Simulation summary

| Formula | Space group | Case | expt. | Theory | Result |
|---|---|---|---|---|---|
| monoclinic LiNbIr8 | Cm, No. 8 | - | - | r2SCAN | shear modulus G 154 GPa; Young's modulus E 395 GPa |
| LHO pyrochlore | - | temperature: 300 | - | r2SCAN | lattice thermal conductivity along [001] at 300 K obtained by solving the BTE with r2SCAN force constants 3.01 W/m-K |
| alpha-Ga4GeO8 | C2/m, No. 12 | - | - | HSE06 | theoretical min. direct gap 4.27 eV; theoretical band gap with SOC 4.25 eV |
| cubic RbNi2F6 | Fd-3m, No. 227 | - | - | r²SCAN, from the optical spectrum | free-carrier plasma energy 1.63 eV |
| orthorhombic SrLaAuTe3 | Pnma, No. 62 | - | - | r2SCAN | formation energy -1.47 eV per atom |
| V3B7 | P6/m | - | - | r2SCAN | bulk modulus B 274 GPa |
| trigonal Mg14Ti7O12N9 | P-3m1, No. 164 | wavelength: 555, thickness: 200 | - | PBEsol | smallest principal plasma frequency ħω_p 0.00 eV; median-to-maximum ratio of the plasma frequencies along the three principal axes 1; power reflection coefficient at 555 nm 10 %; plasmonic figure of merit −ε′/ε″ at 555 nm 0.00; lightness L* 40; red–green coordinate a* 11 |
| La2ZnSnO6 | P21/c | - | - | HSE06 | theoretical min. direct gap 4.74 eV; density 7.07 g/cm3; signed distance to the hull of all other phases (positive above) 35 meV per atom |
| Na3NdAs | P4/nmm | - | - | r2SCAN | formation energy -0.63 eV per atom |
| LiNbO3-type manganese metatitanate | - | - | ordered moment = 3.9 μB (for Mn, 2 K, neutron diffraction) | r²SCAN+U | maximum local magnetic moment 4.16 Bohr magnetons; volume magnetization μ0M 0.00 T; FM stabilisation energy against the most favourable competing order -22 meV per magnetic atom |
| rhombohedral Ta2CN | R3m, No. 160 | - | - | r2SCAN | total magnetic moment per atom 0.00 μ_B/atom |
| CuPd3O4 | Cmmm | (021) surface | - | r²SCAN+rVV10 | E_vac − EF 5.22 eV |
| NaAgGaAlO4 | P3m1 | - | - | r²SCAN+rVV10 | total magnetic moment per atom 0.00 μ_B/atom |
| NaCdBS3 | Cc | - | - | r2SCAN | clamped-ion permittivity ε∞ computed with the r2SCAN functional 4.76 |
| rhombohedral Ta2NiAl3 | R-3m, No. 166 | - | - | r2SCAN | atomic volume 14.6 Å³/atom |
| BaTb2S4 | Pnma | - | - | r²SCAN+rVV10 | atomic volume 25.6 Å³/atom |